compound, symmetry, system, functional, atomic volume [Å³ per atom], experiment
LaGeSn, No. 119, -, DFT-LDA, 25.8, -
SbOCl3, No. 136, pressure: 1.5 GPa, rev-vdW-DF2, 21.4, -
cubic AlAs, -, -, PBE+D3+SOC, 23.4, volume = 22.67 Å³/atom (diffraction)
cubic CaTiO3, Pm-3m, -, r2SCAN meta-GGA, 11.5, "CaTiO3 (Pnma): volume = 11.17 Å³/atom (298 K, diffraction)"
HfZrN2F2, P-4m2, +3% uniaxial strain along [110], DFT (PBEsol), 11.4, -
tetragonal gamma-LiAlO2, -, ε_biax = -0.5% in the (001) plane, DFT (PBEsol), 10.4, "unstrained LiAlO2 (P41212): volume = 10.43 Å³/atom (345 K, diffraction)"
MgCdS2, No. 156, pressure: 4 GPa, SevenNet-l3i5 (machine-learned potential), 23.1, -
Hf2N, P42/mnm, +3% uniaxial strain along [001], DFT (PBE), 15.7, -
KBiHf2O6, No. 38, pressure: 8 GPa, MACE-MPA-0 (machine-learned potential), 13.8, -
PbCd2SSe2, P-3m1, +1.2% biaxial strain in the (0001) plane, PET-MAD-S 1.6 (machine-learned potential), 24.3, -
FeNiB2, No. 38, -, SevenNet-0 (machine-learned potential), 8.0, -
TaSiC2, No. 186, -, DFT (PBE), 12.4, -
MoVS2Se2, No. 187, ε_biax = -1.5% in the (0001) plane, PBE+D3(BJ), 17.6, -
Fe, No. 229, ε_biax = -1.6% in the (001) plane, DFT-LDA, 10.3, "unstrained Fe (Im-3m): volume = 11.77 Å³/atom (300 K, diffraction)"
Si3GeSn2, Imm2, -, MACE-MPA-0 (machine-learned potential), 25.5, -
rock-salt RbI, Fm-3m, -, revPBE+D3(BJ), 50.6, volume = 49.21 Å³/atom (diffraction)
TiW2CN2, Amm2, -, PET-OMat-S (machine-learned potential), 10.3, -
Zn6S5Se, P3m1, -, DFT (PBE), 20.7, -
Ta3As5, No. 47, -, r2SCAN meta-GGA, 17.1, -
Zn2SeTe, No. 160, -, PET-MAD-S 1.6 (machine-learned potential), 25.6, -
InLiO, No. 93, -, DFT (PBE), 17.3, -
In2GaAl3N6, No. 157, uniaxially strained by -1.2% along [0001], DFT (PBE), 12.4, -
Ti2GeSi3, No. 13, ε_biax = +1% in the (001) plane, DFT (PBEsol), 14.5, -
BaCu2As2, No. 139, -, RPBE, 22.0, -